Computed values

Compound, Space group, Case, Method, Remark, Result, expt.
rhombohedral Bi2FeAlO6, #148, -1% biaxial strain in the (0001) plane, LDA+U, -, magnetic moment per atom 0.50 μB/atom, -
Sc2Ge2Te5, P-3m1, "+1% uniaxial strain along [11-20], other dimensions held", rev-vdW-DF2, -, energy difference ΔE with respect to the unstrained lattice 0.622 meV per atom; uniaxial stress (tension positive) 0.750 GPa, -
hexagonal TiCu, #187, -1.6% biaxial strain in the (0001) plane, EAM (force field), doubtful: it relaxed to a cell whose proportions differ from the given one's by over 8%, frequency of the lowest Γ-point optical mode (negative values denote imaginary frequencies) 109.8 cm^-1, -
orthorhombic PbCaO2, #51, -, MACE-MPA-0 (machine-learned potential), -, Hill-averaged shear modulus GH 23.92 GPa; aggregate Young's modulus Y (VRH) 61.41 GPa; Poisson's ratio (Voigt–Reuss–Hill average) 0.283; longitudinal sound speed in the polycrystalline material 3.419 km s⁻¹; vt (polycrystal) 1.880 km s⁻¹; ΘD (elastic) 242.0 K, -
β-CoGa, -, -, DFT-PBE, -, volume per atom 12.1 A^3/atom, volume = 11.98 Å³/atom (diffraction)
rhombohedral ordered In0.5Al1.5O3, #146, +1.2% biaxial strain in the (0001) plane, HSE06@PBE, -, calculated Eg (direct) 5.335 eV, -
A15 Nb3Au, -, +3% uniaxial strain along [110], PET-OMAD-S (machine-learned potential), -, volume per atom 17.4 A^3/atom, unstrained Nb3Au (Pm-3n): volume = 17.73 Å³/atom (diffraction)
rhombohedral ordered Mg0.5Zn0.5O, #160, "+2% biaxial strain in the (10-10) plane, other dimensions held", DFT-PBE, -, ε(0) 8.5, -
LaGaO3, Pm-3m, -, HSE06@PBE, -, calculated bandgap 4.97 eV, "LaGaO3 (orthorhombic perovskite, Pnma): band gap = 4.4 eV"
2H-SnS2, P-3m1, -, PBEsol+D3, -, frequency of the lowest Γ-point optical mode (negative values denote imaginary frequencies) 207.8 cm^-1, -
Zr2Ga3Al3, I-4m2, "+1.6% biaxial strain in the (001) plane, other dimensions held", DFT-PBEsol, -, mean distance to the closest neighbouring atom 2.843 Å; minimum distance from Al to its nearest neighbors 2.852 Å; distance from aluminum to the furthest atom in its first coordination sphere 3.040 Å, -
tetragonal HfV4N5, #87, -, DFT-PBEsol, -, average DOS within approximately ±0.2 eV of the Fermi level 0.531 states/eV per atom, -